First-principles data

Compound	Space group	System	Theory	Remark	Atomic volume [Å³ per atom]	experiment
AsNbO4	Pna21	under uniaxial strain of +1.6% in the [001] direction	GGA-PBEsol	-	13.3	-
ordered MoS0.75Se1.25	Pm	-	GFN1-xTB (tight binding)	doubtful: it relaxed to a cell whose proportions differ from the given one's by over 8%	19.4	-
MgBaSe2	R-3m	-	PBE+D4	-	27.4	-
Sn3ZnO4	P4mm	-	rev-vdW-DF2	-	17.7	-
ordered KCd0.5Hg0.5Br3	P4/mmm	at p = 4.5 GPa	GGA-PBE	-	30.8	-
ordered Sn0.25Si0.75O2	C2	-	GGA-PBE	-	16.4	-
cubic perovskite lanthanum titanium trioxide	-	-	r²SCAN	-	12.2	volume 12.05 Å³/atom (diffraction)
ReWS3Te	P3m1	-	PBE+D3(BJ)	-	19.0	-
TaNbVN3	P-6	-3% biaxial strain in the (0001) plane	GGA-PBE	-	10.3	-
4H-GeC	P63mc	started as P63mc	rSCAN	-	11.9	-
SnHfSe4	C2/m	biaxially strained by +2.4% in the (100) plane	PET-OMat-S+D3(BJ) (machine-learned potential)	-	25.7	-
Hg4S2TeSe	P-4m2	-	Stillinger-Weber (force field)	-	27.8	-